Simulation summary

GGA-PBEsol predicts that wurtzite CdSe (space group P6₃mc, hexagonal) (pressure: 1 GPa) has a unit-cell parameter a of 4.281 Å, a unit-cell parameter c of 6.990 Å, a mass per unit volume of 5.729 g/cc, an average nearest-neighbor distance of 2.620 Å, a d_min(Se–first shell) of 2.620 Å and a longest Se bond length in the first coordination shell of 2.625 Å. Experimentally, CdSe (hexagonal, P63mc) at ambient pressure has a = 4.3, c = 7.02 Å (single crystal) and a density of 5.655 g/cm³ (single crystal, 298 K).
PW91 predicts that hcp Zn (+1.5% (11-20) biaxial strain) has a calculated band gap of 0.0 eV. In experiments on unstrained Zn (P63/mmc), the band gap is 0 eV (a metal, no gap).
r²SCAN gives TaNbC₂ (space group P-6m2, hexagonal) a ΔH_f of -0.3 eV atom⁻¹.
GGA-PBE gives 2H-AlN a V/N of 11 Å3/atom. When it is measured, the volume is 10.43 Å³/atom (diffraction).
PBE0@PBE gives Mg₃PbSe₄ (space group P-43m, cubic) (at the lattice parameters of Mg₃HgSe₄) a calculated band gap of 2.5 eV.
GGA-PBEsol predicts that rock salt NbC (uniaxial strain ε = -1.2% along [110]) (remark: without LO-TO splitting) has an ω_max(Γ) of 555 1/cm. Measurements on unstrained NbC (Fm-3m) find a zone-centre TO phonon of 17 THz, or 567 cm⁻¹ (zone-centre optical mode, TO and LO not distinguished).
GGA-PBE predicts that TaNbCN (space group Pmm2, orthorhombic) has a V/N of 11 Å3/atom.
B3LYP predicts that Li3As (space group P63/mmc) (+2% uniaxial strain along [0001]) has a calculated direct gap E_g,dir of 2.986 eV.
r2SCAN+D3(BJ) gives GeSiC₂ (space group P-6m2, hexagonal) (uniaxial strain ε = -3% along [1-100]) (remark: doubtful) a m_h* (harmonic average over directions) of 0.921 m₀.
HSE06@PBE gives akimotoite (MgSiO3) (space group R-3) (at 12 GPa) a calculated direct gap E_g,dir of 8.750 eV. Experimentally, MgSiO3 (enstatite, Pbca) at ambient pressure has a band gap of 8.8 eV (300 K, normal-incidence specular reflectance).
GGA-PBEsol predicts that ScInN₂ (space group P-4m2, tetragonal) (-2% (001) biaxial strain) has a polycrystalline shear modulus in the Voigt-Reuss-Hill approximation of 40.45 GPa, an isotropic Young's modulus in the Voigt–Reuss–Hill (VRH) scheme of 111.3 GPa, an elastic stiffness constant C11 of 244.3 GPa, an elastic stiffness constant C12 of 75.48 GPa and an elastic stiffness constant C13 of 128.0 GPa.
LDA predicts that TiSb₂ (space group I4/mcm, tetragonal) (remark: doubtful) has a DOS near E_F (about ±0.2 eV) of 0.262 states/eV per atom.
GGA-PBEsol predicts that WC-type NbN (pressure: 4.5 GPa) (remark: doubtful) has a free-carrier plasma energy in the c direction of 1.454 eV. Measurements on NbN (Fm-3m) find a plasma energy of 8.89 eV (film, Drude-Lorentz fit to a published dielectric function).
GGA-PBEsol gives AuCu3-type YSn₃ a V/N of 25 Å3/atom.
GGA-PBEsol gives Ni2AgSn (space group Fm-3m) a ΔH_f of -0.1 eV atom⁻¹.
PBE+D3(BJ) gives NaAlSi (space group P4/nmm) a V/N of 20 Å3/atom. Experiment gives NaAlSi (P4/nmm) a volume of 21.03 Å³/atom (diffraction).
r²SCAN gives PtCuAl₃ (space group P3m1, trigonal) (remark: without LO-TO splitting) an ω_max(Γ) of 377 1/cm.
MACE-MPA-0 (machine-learned potential) predicts that AlB2-type YB2 (space group P6/mmm) (-3.6% biaxial strain in the (0001) plane) has an energy difference ΔE with respect to the unstrained lattice of 39.29 meV per atom and an avg. in-plane stress (+ = tension) of -15.11 GPa.
rSCAN predicts that rock salt CaSe has an electron band mass of 0.39 m₀.
GGA-PBEsol gives marcasite-type CuSe₂ a bulk elastic modulus of 80 GPa.
GGA-PBE predicts that La₃ZnAg₂ (space group P-3m1, trigonal) (remark: doubtful: it includes the strain energy of another functional's geometry) has a ΔH_mix relative to LaZn (Pm-3m) and LaAg (Pm-3m) of 9.687 meV per atom.
GGA-PBEsol predicts that WGeSi (space group Fdd2, orthorhombic) has a DOS near E_F (about ±0.2 eV) of 0.378 states/eV per atom, a polycrystalline shear modulus in the Voigt-Reuss-Hill approximation of 102.2 GPa, an isotropic Young's modulus in the Voigt–Reuss–Hill (VRH) scheme of 263.5 GPa, a directionally averaged bare plasma frequency of 3.477 eV, a bulk resistivity × MFP, directional mean of 18.60 10⁻¹⁶ Ω m² and a Voigt-Reuss-Hill Poisson ratio ν_VRH of 0.290.
PET-OMat-S (machine-learned potential) gives layered LiRhO₂ (space group R-3m, rhombohedral) (remark: without LO-TO splitting) an ω_max(Γ) of 494 1/cm.
r²SCAN gives CaSr₂Bi₂ (space group P-3m1, trigonal) a calculated direct gap E_g,dir of 0.526 eV.